Calculated properties

With PET-OMAD-S (machine-learned potential), we obtain for Hf1 N2 Nb1 (P-6m2) (remark: without LO-TO splitting) a highest phonon wavenumber at q = 0 (without LO–TO splitting) of 621 cm^-1.

In the lab, Cu2O (Pn-3m) shows a highest zone-centre phonon of 79 meV, or 637 cm⁻¹ (Γ4- (Γ15-) mode). With PET-OMat-S (machine-learned potential), we obtain for cuprite (red copper oxide) (remark: without LO-TO splitting) a highest phonon wavenumber at q = 0 (without LO–TO splitting) of 618 cm^-1.

With PET-OMAD-S (machine-learned potential), we obtain for Cd3 Hg1 Te6 Zn2 (Cm) (remark: without LO-TO splitting) a highest phonon wavenumber at q = 0 (without LO–TO splitting) of 176 cm^-1.

Calculations on Cd1 Cu1 O2 (R3m) with MACE-MPA-0 (machine-learned potential) (remark: without LO-TO splitting) yield a highest phonon wavenumber at q = 0 (without LO–TO splitting) of 462 cm^-1.

With r2SCAN, we obtain for hcp Ru (P63/mmc) (-3.6% biaxial strain in the (11-20) plane) (remark: without LO-TO splitting) a highest phonon wavenumber at q = 0 (without LO–TO splitting) of 320 cm^-1.

Calculations on Si2 Ta1 Zr1 (Pmmm) with MACE-MPA-0 (machine-learned potential) (remark: without LO-TO splitting) yield a highest phonon wavenumber at q = 0 (without LO–TO splitting) of 351 cm^-1.

With r2SCAN+D3(BJ), we obtain for In4 S1 Se1 Te2 (P3m1) (remark: without LO-TO splitting) a highest phonon wavenumber at q = 0 (without LO–TO splitting) of 237 cm^-1.

With PBEsol, we obtain for Fe1 Li1 P1 (P4/nmm) (-3% uniaxial deformation along [001]) (remark: without LO-TO splitting) a highest phonon wavenumber at q = 0 (without LO–TO splitting) of 437 cm^-1.

Calculations on HfZrSiPd (Pm) with PET-MAD-S 1.6 (machine-learned potential) (remark: without LO-TO splitting) yield a highest phonon wavenumber at q = 0 (without LO–TO splitting) of 368 cm^-1.

Calculations on As3 Cd4 Cs1 (P4/mmm) with r2SCAN (remark: without LO-TO splitting) yield a highest phonon wavenumber at q = 0 (without LO–TO splitting) of 185 cm^-1.

With SevenNet-0 (machine-learned potential), we obtain for Co1 Fe1 Ni1 Pd1 (Pmmm) (remark: without LO-TO splitting) a highest phonon wavenumber at q = 0 (without LO–TO splitting) of 224 cm^-1.

Calculations on InYAl2N4 (P-42m) with PBEsol (remark: without LO-TO splitting) yield a highest phonon wavenumber at q = 0 (without LO–TO splitting) of 657 cm^-1.

With MACE-MPA-0 (machine-learned potential), we obtain for Hf2 O6 Sn1 Sr1 (P4/mmm) (remark: without LO-TO splitting) a highest phonon wavenumber at q = 0 (without LO–TO splitting) of 768 cm^-1.

With PET-OMat-S (machine-learned potential), we obtain for NaLi2CuS2 (P-6m2) (remark: without LO-TO splitting) a highest phonon wavenumber at q = 0 (without LO–TO splitting) of 405 cm^-1.

Calculations on SnGeSi4N8 (Pm) with GFN1-xTB (tight binding) (remark: without LO-TO splitting) yield a highest phonon wavenumber at q = 0 (without LO–TO splitting) of 939 cm^-1.

Calculations on Ni2 S1 Se1 (P-6m2) (under 4.5 GPa pressure) with PET-MAD-S 1.6 (machine-learned potential) (remark: without LO-TO splitting) yield a highest phonon wavenumber at q = 0 (without LO–TO splitting) of 262 cm^-1.

When unstrained Ge (4-layer polytype, P63/mmc) is measured, the highest zone-centre phonon is 299 cm⁻¹ (powder, Raman). With GFN1-xTB (tight binding), we obtain for hexagonal-diamond germanium (+2% uniaxial deformation along [11-20]) (remark: without LO-TO splitting) a highest phonon wavenumber at q = 0 (without LO–TO splitting) of 229 cm^-1.

Calculations on Hf3 S4 Se2 (P-3m1) ((0001) biaxial strain, ε = -1%) with rev-vdW-DF2 (remark: without LO-TO splitting) yield a highest phonon wavenumber at q = 0 (without LO–TO splitting) of 330 cm^-1.

With PET-OMAD-S (machine-learned potential), we obtain for PtH4 (I41md) (-1% biaxial strain in the (001) plane) (remark: without LO-TO splitting) a highest phonon wavenumber at q = 0 (without LO–TO splitting) of 2256 cm^-1.

With r2SCAN, we obtain for ThGeO₄ (thorium orthogermanate) (I4₁/a) ((001) biaxial strain, ε = +1.5%) (remark: without LO-TO splitting) a highest phonon wavenumber at q = 0 (without LO–TO splitting) of 758 cm^-1.

Calculations on 1T-titanium(IV) selenide with rev-vdW-DF2 (remark: without LO-TO splitting) yield a highest phonon wavenumber at q = 0 (without LO–TO splitting) of 298 cm^-1.

Calculations on LuGaO3 (P63/mmc) (-3.6% uniaxial strain along [1-100], other dimensions held) with PBEsol (remark: without LO-TO splitting) yield a highest phonon wavenumber at q = 0 (without LO–TO splitting) of 726 cm^-1.

Calculations on Bi1 Mn1 Sn1 (Fmmm) with LDA (remark: without LO-TO splitting) yield a highest phonon wavenumber at q = 0 (without LO–TO splitting) of 195 cm^-1.

Calculations on Ba₂FeNbO₆ (barium ferroniobate) (P4/mmm) with PET-OMat-S (machine-learned potential) (remark: not the ground state; without LO-TO splitting) yield a highest phonon wavenumber at q = 0 (without LO–TO splitting) of 658 cm^-1.

Calculations on In2 S1 Se2 (P3m1) with PBE+D3(BJ) (remark: without LO-TO splitting) yield a highest phonon wavenumber at q = 0 (without LO–TO splitting) of 261 cm^-1.

Calculations on Ba2 O6 Pb1 Zr1 (P4/mmm) with SevenNet-0 (machine-learned potential) (remark: without LO-TO splitting) yield a highest phonon wavenumber at q = 0 (without LO–TO splitting) of 643 cm^-1.

With PBE+D3(BJ), we obtain for PbSnBr6 (R3) (remark: without LO-TO splitting) a highest phonon wavenumber at q = 0 (without LO–TO splitting) of 196 cm^-1.

Calculations on Hg3 S1 Se1 Te1 (P3m1) (in the Cd₃SSeTe lattice) with PBE (remark: without LO-TO splitting) yield a highest phonon wavenumber at q = 0 (without LO–TO splitting) of 236 cm^-1.

With Tersoff (force field), we obtain for Ge3 Si1 (P-4m2) ((100) in-plane biaxial strain of -3%, no out-of-plane cell relaxation) (remark: without LO-TO splitting) a highest phonon wavenumber at q = 0 (without LO–TO splitting) of 469 cm^-1.

With PET-OMat-S (machine-learned potential), we obtain for Ba1 Hg1 (Pm-3m) ((001) biaxial strain, ε = +1%) (remark: without LO-TO splitting) a highest phonon wavenumber at q = 0 (without LO–TO splitting) of 61 cm^-1.

With EAM (force field), we obtain for Co3PtPdNi (Pmm2) (remark: without LO-TO splitting) a highest phonon wavenumber at q = 0 (without LO–TO splitting) of 276 cm^-1.

Calculations on AuAg3Sn4 (C2/m) with MACE-MPA-0 (machine-learned potential) (remark: without LO-TO splitting) yield a highest phonon wavenumber at q = 0 (without LO–TO splitting) of 155 cm^-1.